Crystal  Space group  System  Method  Result  experiment
brannerite-type magnesium metavanadate  C2/m, No. 12  -  r2SCAN+rVV10  volume 10.9 Å³ per atom  volume = 11.28 Å³/atom (diffraction)
inverse spinel iron orthotitanate  Imma, No. 74  -  BLYP  formation energy -1.97 eV per atom  Fe2TiO4 (ulvöspinel, Fd-3m): formation enthalpy = -1497.5 kJ/mol (298 K)
Na2ZnSn2S6  Fdd2  -  rVV10  formation energy -0.74 eV per atom  -
InI  Cmcm  on the r2SCAN+rVV10 structure  r2SCAN+rVV10 with independent particles and HSE06's gap  electronic permittivity 8.94  electronic permittivity = 7.7